According to hybrid DFT (HSE06), the (100) surface of Na2SrCoO4 (I-4) (8.5 Å film) has a calculated bandgap of 2.14 eV.

At the HISS level, scandium zirconium nitride (ScZr5N6) (C2/m) shows a calculated bandgap of 0.00 eV.

According to DFT (r2SCAN), BaSr2CaSb2O(100) (I4mm) (film thickness 12.3 Å) has a calculated bandgap of 0.00 eV.

At the vdW-DF2 level, the Ti-V-Ru-Ni compound Ti3VRu8Ni4 (I4/mmm) shows a calculated bandgap of 0.00 eV.

According to hybrid DFT (HSE06), hafnium copper germanide (HfCuGe2) (P4/nmm) has a calculated bandgap of 0.00 eV. In the lab, it shows a band gap of 0 eV (a metal, no gap).

According to hybrid DFT (HSE06), LaGaTeSe (Pm) has a calculated bandgap of 1.90 eV.

According to PBE0, CsRbPtBi2 (Cmcm) has a calculated bandgap of 1.60 eV.

At the DFT-PBEsol level, Ba2VSe3S (P21) shows a calculated bandgap of 0.00 eV.

According to hybrid DFT (HSE06), Cd2Zn2Se3Te(11-20) (R3m) (film thickness 10.5 Å) has a calculated bandgap of 2.10 eV.

According to hybrid DFT (HSE06), a (010)-oriented surface of barium oxide (BaO3) (Aea2) (film thickness 10.7 Å) has a calculated bandgap of 4.30 eV.

At the DFT-PBEsol level, zirconium titanium molybdenum germanide (Zr3TiMo4Ge4) (Pm) shows a calculated bandgap of 0.00 eV.

At the hybrid DFT (HSE06) level, Zr3NO (R-3) shows a calculated bandgap of 0.00 eV.

At the HISS level, the (110) surface of Al2SiS (I-42d) (15.7 Å film) shows a calculated bandgap of 1.40 eV.

According to DD-r²SCANH, Sr2Li2CuAgO4 (C2) has a calculated bandgap of 3.91 eV.

According to hybrid DFT (HSE06), a slab model of the (100) surface of potassium sodium scandium fluoride (K2NaScF6) (thickness ≈ 12 Å, Cl substituted for the outermost F) has a calculated bandgap of 5.80 eV.

According to hybrid DFT (HSE06), Ba2SiO2S2(010) (P21/m) (film thickness 9.1 Å) has a calculated bandgap of 4.30 eV.

According to HISS, a slab model of the (100) surface of yttrium copper silicide (YCu2Si2) (thickness ≈ 8 Å, Ni substituted for the outermost Cu) has a calculated bandgap of 0.00 eV.

At the HSE03 level, lead hafnium niobium oxide (Pb2HfNbO6) (Fm-3m) shows a calculated bandgap of 0.00 eV.

According to sX-LDA, the (100) surface of Cd2HgS2Te (I-4m2) (10.8 Å film) has a calculated bandgap of 1.21 eV.

According to PBEsol+D3, Cd5SeTe4(100) (Imm2) (film thickness 9.1 Å) has a calculated bandgap of 1.53 eV. In the lab, bulk Cd5SeTe4 (alloy, F-43m) shows a band gap of 1.43 eV (photoluminescence).

According to optB88-vdW, the (001) surface of Au3In2Bi2 (C2/m) (17.2 Å film) has a calculated bandgap of 0.00 eV.

At the optB88-vdW level, a sheet of AuBi2F12 (P-1) (2 layers) shows a calculated bandgap of 0.00 eV.

According to hybrid DFT (HSE06), Ba2MgB2S6(100) (C2/m) (film thickness 5.0 Å) has a calculated bandgap of 3.14 eV.

According to DFT-PBEsol, a (010)-oriented surface of zirconium tantalum carbide (ZrTa5C6) (Cmmm) (film thickness 20.1 Å) has a calculated bandgap of 0.00 eV.